compound & symmetry & case & theory & remark & volume per atom [Å³ per atom] & experimental value \\
\hline
MnFe3Co2 & No. 6 & - & DFT (PBEsol) & - & 11.0 & - \\
Ba2Bi2O5 & No. 46 & under biaxial strain of -3% in the (001) plane & DFT (PBEsol) & - & 18.6 & - \\
Pb2Mg2SSe3 & No. 99 & at 1.5 GPa & HSE06 hybrid DFT & - & 24.0 & - \\
C5H10CdN4O4S2 & P212121 & - & PBEsol+D3(BJ) & - & 10.3 & - \\
wurtzite zinc selenide & - & - & DFT-LDA & - & 21.8 & volume = 22.39 Å³/atom (diffraction) \\
GaBNP & No. 12 & - & rev-vdW-DF2 & - & 13.9 & - \\
Mg6MnAs2 & P-62m & P-62m order with 42% unlike pairs & MACE-MPA-0 (machine-learned potential) & not the ground state & 20.5 & - \\
AlB4N5 & No. 82 & uniaxially strained by -1.5% along [001] & DFT (PBEsol) & - & 6.6 & - \\
L12 Pd3Sn & Pm-3m & -2% biaxial strain in the (001) plane & vdW-DF-C09 & - & 15.6 & unstrained Pd3Sn (Pm-3m): volume = 15.61 Å³/atom (diffraction) \\
W4Ru2CoCu & Amm2 & -1% uniaxial strain along [001] & MACE-MPA-0 (machine-learned potential) & - & 14.3 & - \\
Co6InGa3Al2 & No. 8 & - & r2SCAN meta-GGA & - & 12.1 & - \\
HfZr5C6 & No. 12 & under biaxial strain of +0.75% in the (100) plane & PET-OMAD-S (machine-learned potential) & - & 12.8 & - \\
MgPd5Cd2 & No. 139 & - & HSE06 hybrid DFT & - & 16.2 & - \\
Sn3P4 & No. 215 & at 2 GPa & DFT-LDA & - & 22.6 & - \\
CaPdGa & No. 14 & under biaxial strain of +2% in the (100) plane & PET-OMat-S (machine-learned potential) & - & 21.7 & - \\
SrCaAg2O4 & C2/c & - & DFT (PBEsol) & - & 14.1 & - \\
BaSrAu3 & No. 38 & at 4 GPa & DFT (PBEsol) & - & 25.8 & - \\
ordered Ta0.875Nb0.125 & No. 47 & - & r2SCAN meta-GGA & - & 18.1 & - \\
C10H7F2N3O & P-1 & at 1 GPa & SevenNet-0+D3(BJ) (machine-learned potential) & - & 9.3 & C10H7F2N3O (P-1) at ambient pressure: volume = 10.66 Å³/atom (294 K, diffraction) \\
Mn3AsCl2Br & Pm & - & SevenNet-0 (machine-learned potential) & - & 28.5 & - \\
Ti7Ge4 & R-3m & - & MACE-MPA-0 (machine-learned potential) & - & 16.1 & - \\
Ag3AuSe6 & P-1 & - & DFT (PBEsol) & - & 21.8 & - \\
Sc2In2AlN5 & No. 160 & R3m ordering, 25% unlike pairs & MACE-MPA-0 (machine-learned potential) & - & 11.5 & - \\
Ga5Al3N5As3 & Pm & - & r2SCAN meta-GGA & - & 15.4 & - \\